DFT results

Within PET-OMAD-S (machine-learned potential), Zn2Hg2STe2Se (Pm) is found to have an atomic volume of 27.3 Å3/atom.

wurtzite aluminium phosphide (pressure: 2 GPa) was studied in PET-MAD-S 1.6 (machine-learned potential), where its atomic volume equals 20.1 Å3/atom.

MgIr3 intermetallic (Imm2) (pressure: 12 GPa) was studied in r2SCAN, where its atomic volume equals 13.8 Å3/atom.

Within LDA, GaAlMn2LaB (P4mm) is found to have an atomic volume of 14.9 Å3/atom.

Within mBEEF, Mg2ZrPd intermetallic (P4/mmm) is found to have an atomic volume of 18.8 Å3/atom.

Within PBEsol, Cd3AsBr3 (Pm) is found to have an atomic volume of 33.7 Å3/atom.

Pd2B (Pnnm) (+2% uniaxial strain along [001]) was studied in PET-OMat-S (machine-learned potential), where its atomic volume equals 13.0 Å3/atom. When unstrained Pd2B (Pnnm) is measured, the volume is 12.47 Å³/atom (diffraction).

SrPtCuZn intermetallic (R3m) was studied in r2SCAN, where its atomic volume equals 21.4 Å3/atom.

YZnGa2Al4 intermetallic (P4/mmm) was studied in SCAN+rVV10, where its atomic volume equals 18.3 Å3/atom.

Within TPSS, MoW2N3 (R32) is found to have an atomic volume of 10.2 Å3/atom.

HfTiAuCu intermetallic (P4mm) was studied in PET-OMat-S (machine-learned potential), where its atomic volume equals 16.9 Å3/atom.

Within HSE06, Al4PN3 (Pm-3m) is found to have an atomic volume of 10.3 Å3/atom.

the iridium indium boride Ir2In2B (Immm) was studied in HSE06, where its atomic volume equals 15.8 Å3/atom.

Within LDA, sodium hexafluoroantimonate(V) (R-3) is found to have an atomic volume of 13.4 Å3/atom. When NaSbF6 (Fm-3m) is measured, the volume is 17.13 Å³/atom (diffraction).

the indium scandium aluminum antimonide InScAl2Sb4 (I-4) was studied in HSE06, where its atomic volume equals 32.4 Å3/atom.

Within r2SCAN, germanium oxide (C2/m) is found to have an atomic volume of 9.8 Å3/atom. In experiments on GeO2 (P42/mnm), the volume is 9.20 Å³/atom (diffraction).